DFT results

Experimentally, unstrained Li3N (P6/mmm) has a band gap of 2.2 eV (300 K). alpha-Li<sub>3</sub>N (-1% biaxial strain in the (0001) plane) was studied in DFT (PBE), where its theoretical band gap equals 1.1 eV.

orthorhombic Cs<sub>2</sub>AgAuI<sub>3</sub>Cl<sub>3</sub> [Amm2, orthorhombic] (Amm2 order with 67% unlike pairs) was studied in PBEsol+D3(BJ), where its theoretical band gap equals 0.7 eV.

When GaAs0.25Sb0.75 (alloy, F-43m) is measured, the band gap is 0.68 eV (polycrystal, 300 K, optical). trigonal Ga<sub>4</sub>Sb<sub>3</sub>As [P3m1, trigonal] was studied in HSE06+D3(BJ), where its theoretical band gap equals 0.0 eV.

Within PBE0, monoclinic SiSn [Cm, monoclinic] (+2% biaxial strain in the (001) plane) (remark: doubtful: the step to a band edge, which was taken from another method's bands, may not hold here) is found to have a theoretical band gap of 1.1 eV.

Within GW (G₀W₀@PBE), orthorhombic B<sub>3</sub>NP<sub>2</sub> [Imm2, orthorhombic] is found to have a theoretical band gap of 1.5 eV.

W4Se7Te [P3m1] was studied in HSE06@PBE, where its theoretical band gap equals 1.1 eV.

Within DFT (PBE), monoclinic GaAl<sub>2</sub>AsSb<sub>2</sub> [Pm, monoclinic] (+0.75% shear strain between [010] and [100]) is found to have a theoretical band gap of 0.4 eV.

triclinic TiSn<sub>2</sub>GeO<sub>8</sub> [P-1, triclinic] was studied in LDA+U, where its theoretical band gap equals 2.0 eV.

Within DFT (PBE), orthorhombic Ag<sub>4</sub>CuNiIn<sub>2</sub> [Pmm2, orthorhombic] is found to have a theoretical band gap of 0.0 eV.

Within DFT (PBE), monoclinic SnGe<sub>2</sub>Si<sub>3</sub>N<sub>8</sub> [Pm, monoclinic] (+1% uniaxial strain along [001]) is found to have a theoretical band gap of 2.3 eV.

Within DFT (r2SCAN), monoclinic PdPtGeSi [Pm, monoclinic] (at 2.5 GPa) is found to have a theoretical band gap of 0.0 eV.

Experimentally, unstrained GaP0.5As0.5 (alloy, F-43m) has a band gap of 2.05 eV. Within HSE06@PBE, trigonal Ga<sub>2</sub>PAs [P3m1, trigonal] (+1.6% uniaxial strain along [0001]) is found to have a theoretical band gap of 1.6 eV.

Within DFT (PBE), tetragonal Hf<sub>4</sub>NbN<sub>5</sub> [I4/mmm, tetragonal] (-2.4% biaxial strain in the (100) plane) is found to have a theoretical band gap of 0.0 eV.

ReVS4 [P-6m2, #187] (-1.5% (0001) biaxial strain) was studied in PBE+D3(BJ), where its theoretical band gap equals 0.0 eV.

Within GFN1-xTB (tight binding), cubic Si<sub>7</sub>Ge [P-43m, cubic] is found to have a theoretical band gap of 0.2 eV.

hexagonal In<sub>2</sub>GaAlO<sub>6</sub> [P-6m2, hexagonal] was studied in GW (G₀W₀@PBE), where its theoretical band gap equals 3.1 eV.

Within LAK, trigonal In<sub>4</sub>YSc<sub>3</sub>N<sub>8</sub> [P3m1, trigonal] is found to have a theoretical band gap of 1.6 eV.

As measured, Cs2PtCl6 (Fm-3m) has an optical gap of 2.16 eV (powder). vacancy-ordered double perovskite cesium hexachloroplatinate was studied in r²SCAN+rVV10, where its theoretical band gap equals 2.2 eV.

Within HSE06@PBE, tetragonal GeSi<sub>5</sub>N<sub>8</sub> [I-4, tetragonal] (-2% biaxial strain in the (110) plane) is found to have a theoretical band gap of 5.2 eV.

When FeSe2 (Pnnm) is measured, the band gap is 0.9 eV. Within hybrid DFT (HSE06), marcasite-type FeSe<sub>2</sub> (remark: doubtful) is found to have a theoretical band gap of 1.6 eV.

Within HSE06@PBE, orthorhombic Sr<sub>2</sub>BiNbO<sub>6</sub> [Pmm2, orthorhombic] is found to have a theoretical band gap of 2.8 eV.

tetragonal SrCu<sub>2</sub>Ge<sub>2</sub> [I4/mmm, tetragonal] was studied in SCAN, where its theoretical band gap equals 0.0 eV.

Within DFT (PBEsol), a sheet of WSSe (+1% biaxial strain in its plane) is found to have a theoretical band gap of 1.7 eV.

Experiment gives SrTiO3 (perovskite) a band gap of 3.2 eV (approximate value). Within DFT (PBE), SrTiO3 [Amm2] is found to have a theoretical band gap of 2.1 eV.

Ti2SiGe [C2/m] was studied in PBE+SOC, where its theoretical band gap equals 0.0 eV.

orthorhombic Ti<sub>2</sub>NbVN<sub>4</sub> [Pmmm, orthorhombic] was studied in DFT (r2SCAN), where its theoretical band gap equals 0.0 eV.

tetragonal Sr<sub>2</sub>HfSnO<sub>6</sub> [I4/m, tetragonal] (-3% uniaxial strain along [110]) was studied in PBE0@PBE, where its theoretical band gap equals 6.5 eV.

Within DFT (r2SCAN), rhombohedral Zr<sub>3</sub>NbC<sub>4</sub> [R-3m, rhombohedral] (+1% biaxial strain in the (0001) plane) is found to have a theoretical band gap of 0.0 eV.

Within DFT (LDA), HgZnSeTe [R3m] (-2% biaxial strain in the (10-10) plane) is found to have a theoretical band gap of 0.0 eV.

trigonal AuSbSeTe [P3m1, trigonal] was studied in PBE0, where its theoretical band gap equals 0.0 eV.

Within PBE+D4, trigonal CdZn<sub>3</sub>Te<sub>4</sub> [P3m1, trigonal] (+1.5% uniaxial strain along [0001]) is found to have a theoretical band gap of 0.8 eV.

HfZrO4 [Pc] (-2.4% biaxial strain in the (001) plane, other dimensions held) was studied in HSE06@PBE, where its theoretical band gap equals 6.2 eV.